DFT results

When monoclinic Re2MoTe6 [C2/m, monoclinic] is calculated with vdW-DF2, the volume is 29.8 Å³/atom.

When trigonal ordered GaP0.5As0.375Sb0.125 [P3m1, trigonal] (uniaxially strained by +2% along [11-20], zero transverse strain) is calculated with r²SCAN, the mean distance to the nearest neighbour is 2.411 Å.

We ran r²SCAN on orthorhombic ordered Li4Sn0.5Si0.5O4 [Amm2, orthorhombic] and found that its theoretical band gap is 4.09 eV.

When trigonal ordered PbI1.5Br0.5 [P-3m1, trigonal] is calculated with GGA-PBEsol, the lowest optical phonon at the zone centre (negative if imaginary) is -39.13 cm⁻¹.

We ran LDA on Bi2S3 [P21/m] and found that its theoretical band gap is 1.06 eV. Experiment gives Bi2S3 (orthorhombic, Pnma) a band gap of 1.3 eV.

We ran r²SCAN+D3(BJ) on trigonal Hf2SnS4Te2 [P3m1, trigonal] and found that its density of states within about 0.2 eV of the Fermi level is 0.183 states/eV per atom.

We ran DD-r²SCANH on cubic ordered Zr0.75Ti0.25O2 [P-43m, cubic] and found that its theoretical smallest direct gap is 5.585 eV.

We ran LDA on trigonal ordered CdSe0.5Te0.5 [P3m1, trigonal] and found that its shear modulus (Hill average) is 14.89 GPa, its Young's modulus (Hill average) is 40.58 GPa, its elastic constant C11 is 69.94 GPa, its elastic constant C12 is 41.41 GPa, its elastic constant C13 is 34.84 GPa and its elastic constant C33 is 82.70 GPa.